formula; symmetry; system; theory; remark; calculated band gap [eV]; lab value
tetragonal HfTiN2O; I4mm; -; optB88-vdW+U; -; 1.5; -
BaAu2P4; Fddd; +1% biaxial strain in the (010) plane; N12; -; 0.2; -
trigonal Cd3Se2Te; P3m1; -; r2SCAN-L; -; 0.4; -
orthorhombic Si2Ge3C; Imm2; -; DFT-HSE06; doubtful; 0.3; -
rock-salt sodium fluoride; Fm-3m; +3% biaxial strain in the (111) plane; DFT-PBEsol; -; 6.0; unstrained NaF (Fm-3m): optical gap = 10.71 eV
tetragonal RuRh2Al3; P4/mmm; -; DFT (LDA); -; 0.0; -
cubic LaYHgZn; F-43m; -; MS2; -; 0.0; -
hexagonal BaAu2Al3; P6/mmm; -; DFT-HSE06; -; 0.0; -
monoclinic Zr2SnS6; C2/m; on the lattice of Zr2TiS6; DFT-HSE06; -; 1.5; -
orthorhombic Cd3STe2; Imm2; -3% biaxial strain in the (001) plane, other dimensions held; DFT-HSE06; -; 1.5; -
rhombohedral Zr2Pt2GeC; R3m; -; DFT-HSE06; -; 0.8; -
Rh2O3(II)-type gallia; -; +2% biaxial strain in the (100) plane, other dimensions held; DD-r2SCANH; -; 4.9; unstrained Ga2O3 (C2/m): band gap = 4.8 eV (approximate)